## CoCr2Ir2Ni (Pm)
r2SCAN results
remark: doubtful: a missing or small moment may come from starting with too little spin, or none
enthalpy of formation: 0.0 eV/atom

## MgCdCl2 (R-3m)
r2SCAN+rVV10 results
enthalpy of formation: -1.4 eV/atom

## Mo7Ru (Im-3m)
MACE-MPA-0 (machine-learned potential) results
enthalpy of formation: 0.1 eV/atom

## CoNb3 (P4/mmm)
MACE-MPA-0 (machine-learned potential) results
enthalpy of formation: 0.0 eV/atom

## CaF5Pd (Immm)
PBEsol results
enthalpy of formation: -2.4 eV/atom

## IrRh2Sc (P4/mmm)
HSE06 results
remark: doubtful: it includes the strain energy of another functional's geometry
enthalpy of formation: -0.7 eV/atom

## Rb2Te5 (C2/m)
r2SCAN results
enthalpy of formation: -0.7 eV/atom

## CrRh2 (Pnma)
HSE06 results
enthalpy of formation: 0.3 eV/atom

## S7SeSnZn7 (P3m1)
PET-MAD-S 1.6 (machine-learned potential) results
enthalpy of formation: -0.9 eV/atom

## monoclinic tetrathiafulvalene (C6H4S4)
HSE06+D3(BJ) results
enthalpy of formation: 0.1 eV/atom
lab value: formation enthalpy = 290.8 kJ/mol, or 0.2153 eV/atom (from the enthalpy of combustion)

## ScSiSm (I4/mmm)
SevenNet-l3i5 (machine-learned potential) results
enthalpy of formation: -0.6 eV/atom

## MgO2Zn (Pm)
r2SCAN+rVV10 results
remark: doubtful: it includes the strain energy of another functional's geometry
enthalpy of formation: -2.3 eV/atom

## Zr4HfWN6 (C2/m)
r2SCAN results
enthalpy of formation: -1.4 eV/atom

## ZrSc5AlAs2 (Amm2)
rev-vdW-DF2 results
remark: doubtful: it includes the strain energy of another functional's geometry
enthalpy of formation: -0.7 eV/atom

## Cu2O4Y (I41/a)
PBEsol results
enthalpy of formation: -1.8 eV/atom

## YAuOS (Cmme)
HSE06 results
enthalpy of formation: -2.1 eV/atom

## C4NTi4W (R-3m)
HSE06 results
remark: doubtful: it includes the strain energy of another functional's geometry
enthalpy of formation: -1.0 eV/atom

## C7H5N (Pc)
r2SCAN+D3(BJ)-ATM results
enthalpy of formation: 0.1 eV/atom

## Ba3CaO9Ru2 (P-3m1)
r2SCAN results
enthalpy of formation: -2.3 eV/atom

## HfU2 (P6/mmm)
r2SCAN results
enthalpy of formation: 0.1 eV/atom

## BiISr2 (P4/mmm)
PBEsol results
enthalpy of formation: -1.3 eV/atom

## AlGa3S4Cl4 (Cm)
r2SCAN results
remark: doubtful: it includes the strain energy of another functional's geometry
enthalpy of formation: -1.2 eV/atom

## Pb2ScBiSn2O9 (Cmmm)
OFR2 results
remark: doubtful: it includes the strain energy of another functional's geometry
enthalpy of formation: -1.7 eV/atom

## fergusonite CeNbO4
HSE06 results
remark: doubtful: it includes the strain energy of another functional's geometry
enthalpy of formation: -3.4 eV/atom